Within r²SCAN, InAlP2 [I-42d, tetragonal] is found to have a calculated band gap of 2.00 eV. Measurements on Al0.5In0.5P (alloy, F-43m) find a smallest direct gap of 2.69 eV (film, 5 K).

NiCu [I4_1/amd, tetragonal] (on the lattice of AuCu) was studied in r²SCAN, where its calculated band gap equals 0.00 eV.

Li6S2Se [I4/mmm, tetragonal] (-1.5% biaxial strain in the (001) plane) was studied in MN12-SX, where its calculated band gap equals 3.90 eV.

Within AM05, LiAuP2 [Cm] is found to have a calculated band gap of 0.00 eV.

Y3RhZn2 [P4/mmm, tetragonal] was studied in PBEsol+SOC, where its calculated band gap equals 0.00 eV.

La2SeS3 [Imm2, orthorhombic] was studied in HISS+SOC, where its calculated band gap equals 2.87 eV.

Mg2AuAg [P4/mmm, tetragonal] was studied in HISS+SOC, where its calculated band gap equals 0.00 eV.

Within r²SCAN, AgHg2InS4 [I-42m, tetragonal] (+2% uniaxial strain along [001]) is found to have a calculated band gap of 0.27 eV.